DFT results

| crystal | space group | system | theory | remark | result | lab value |
|---|---|---|---|---|---|---|
| Ga4Al2NP5 | P3m1, No. 156 | - | HLE17 | - | calculated largest energy gap near the Fermi level 0.260 eV; calculated energy separation between the highest filled and lowest empty states 0.260 eV | - |
| CdIn4As4Se | R3m | S substituting for As (site 1 of 4), 1 in 16 | vdW-DF2 | doubtful: it includes the strain energy of another functional's geometry | substitution energy E_sub -0.93 eV | - |
| copper germanium sulfide (Cu2GeS3) | Imm2, No. 44 | - | MACE-MPA-0 (machine-learned potential) | - | E_f -0.33 eV per atom | Cu2GeS3 (Cc): formation enthalpy = -213.7 kJ/mol, or -0.3691 eV/atom (298 K, EMF with Cu4RbCl3I2 solid electrolyte) |
| Rh3Zn2Al | Cmmm, No. 65 | neutral zinc monovacancy (site 3 of 3), 36-atom supercell, elemental reference states | r2SCAN meta-GGA | - | defect formation enthalpy ΔHf 2.89 eV | - |
| MgYScAl | F-43m | (110) surface, 7.5 Å film | HSE06 hybrid DFT | - | near-Fermi-level density of states (DOS, window half-width ≈ 0.2 eV) 0.490 states/eV per atom | - |
| MgHgCu8P4 | C2/m, No. 12 | - | DFT-LDA | doubtful: it includes the strain energy of another functional's geometry | ΔE_mix vs. R-3m MgCu4P2 and R-3m HgCu4P2 -31.98 meV per atom | - |
| chalcopyrite silver aluminium telluride | - | cadmium atom occupying an aluminum lattice site, on 1 of 8 sublattice sites | DFT-LDA | - | substitution energy E_sub 0.98 eV | - |
| Sc2S | P6_3/mmc, No. 194 | (10-10) facet, t_film = 5.9 Å | HSE06 hybrid DFT | doubtful: it includes the strain energy of another functional's geometry | specific surface energy 1.11 J/m² | - |
| WCo2Pt | I-4m2, No. 119 | (100) facet, t_film = 9.1 Å | SevenNet-l3i5 (machine-learned potential) | - | specific surface energy 2.58 J/m² | - |
| Ca2Au8Sn | P-1, No. 2 | neutral gold monovacancy (next to 4 Au and 2 Sn), calculated in a cell of 33 atoms | HSE06 hybrid DFT | - | near-Fermi-level density of states (DOS, window half-width ≈ 0.4 eV) 0.277 states/eV per atom | - |
| Ca2ScO3 | - | film with its surfaces parallel to the (001) planes, parent-cubic {110} orientation, with a thickness of about 10 Å | HSE06 hybrid DFT | - | near-Fermi-level density of states (DOS, window half-width ≈ 0.2 eV) 0.221 states/eV per atom | - |
| LaRuFeP2 | I-4m2, No. 119 | zirconium atom occupying a lanthanum lattice site, on 1 of 5 sublattice sites | PET-MAD-S 1.6 (machine-learned potential) | - | substitution energy E_sub 2.14 eV | - |
| titanium monofluoride (TiF) | R-3m, No. 166 | nanosheet, 2-layer-thick film | HSE06+D3(BJ) | - | calculated band gap 0.00 eV | - |
| WCo5Pt6 | Cmmm, No. 65 | - | HSE06 hybrid DFT | doubtful: it includes the strain energy of another functional's geometry | E_f -0.43 eV per atom | - |
| Hf2Al5Ga | C222 | - | DFT (PBEsol) | - | near-Fermi-level density of states (DOS, window half-width ≈ 0.4 eV) 0.341 states/eV per atom; highest Gamma-point phonon wavenumber of the calculated cell 347.9 cm⁻¹; ΔE_mix vs. I4/mmm HfGa3 and I4/mmm HfAl3 3.747 meV per atom | - |
| La8As2PNS3 | C2/m, No. 12 | - | r2SCAN meta-GGA | - | E_f -1.89 eV per atom | - |
| BaCa3Pd2O6 | C2 | - | vdW-DF-cx | - | atomic volume 14.3 Å^3/atom | - |
| Ta3SiGe4 | P-43m, No. 215 | - | BEEF-vdW | doubtful: the cell and its end members may not have kept one structure | ΔE_mix vs. F-43m SiGe and F-43m TaGe 95.46 meV per atom | - |
| TaNb2MoCo8 | Cm, No. 8 | neutral cobalt monovacancy (site 1 of 4), 36-atom supercell, elemental reference states | HSE06 hybrid DFT | doubtful: it includes the strain energy of another functional's geometry | defect formation enthalpy ΔHf 1.40 eV | - |
| TiMoS2Te2 | P-6m2 | Sc substituting for Mo, 1 in 4 | rev-vdW-DF2 | - | near-Fermi-level density of states (DOS, window half-width ≈ 0.4 eV) 0.740 states/eV per atom | - |
| TiPtAuCu | I-4m2, No. 119 | - | HISS | - | near-Fermi-level density of states (DOS, window half-width ≈ 0.4 eV) 0.323 states/eV per atom | - |
| Y2Cu2Ga | C2/c, No. 15 | (010) facet, t_film = 10.8 Å | DFT (PBEsol) | - | specific surface energy 1.41 J/m² | - |
| InAl3As4 | P3m1, No. 156 | (11-20) facet, t_film = 8.2 Å | HSE06 hybrid DFT | - | average distance from each atom to its closest neighbor 2.449 Å; separation of the film's two opposite outermost atomic planes 7.007 Å; shortest interatomic distance d_min 2.398 Å | - |
| InBP2 | P3m1, No. 156 | - | PET-OMat-S (machine-learned potential) | - | C44 50.85 GPa; ν (Hill average) 0.270; Vickers hardness predicted by an empirical model 6.880 GPa; longitudinal sound velocity vl (polycrystalline) 5.795 km s⁻¹; polycrystalline transverse sound velocity 3.255 km s⁻¹; Debye temperature derived from elastic moduli 410.7 K | - |